DFT results

* orthorhombic ordered Si0.5Ge0.25Sn0.25 (Pmm2): GFN1-xTB (tight binding) V/N 24.7 Å³ per atom
* tetragonal MgGeN2 (I-42d): PBEsol density 4.412 g/cm3, average nearest-neighbor distance ⟨dNN⟩ 1.925 Å, length of lattice vector a 4.695 Å, cell parameter along the c axis 8.533 Å, minimum distance from Mg to any other atom 2.086 Å [measured: MgGeN2 (Pna21): density = 4.41 g/cm³ (X-ray density, X-ray powder diffraction)]
* orthorhombic strontium iron oxide (SrFe2O3) (Cmmm): PBEsol (remark: doubtful) maximum site-projected spin moment 2.647 Bohr magnetons
* hexagonal indium gallium oxide (InGaO3) (P63/mmc): PBEsol (remark: without LO-TO splitting) highest phonon wavenumber at q = 0 (without LO–TO splitting) 661 1/cm
* cubic intermetallic MnGa (Pm-3m), same cell size and shape as MnNi: PBE average nearest-neighbor distance ⟨dNN⟩ 2.510 Å, mean distance d_avg of the 8 nearest atoms from the Ga site 2.510 Å
* zinc-blende AlP, (110)-plane biaxial strain: -1.2%: GFN1-xTB (tight binding) lowest zone-center optical phonon frequency (negative if imaginary) 374.0 1/cm
* trigonal Se (P3221), +1.2% biaxial strain in the (11-20) plane: PBE+D3(BJ) V/N 24.7 Å³ per atom [measured: unstrained Se (P3121): volume = 27.26 Å³/atom (diffraction)]
* cubic magnesium nitride (Mg4N) (Pm-3m): PBEsol average DOS within approximately ±0.2 eV of the Fermi level 0.375 states/eV per atom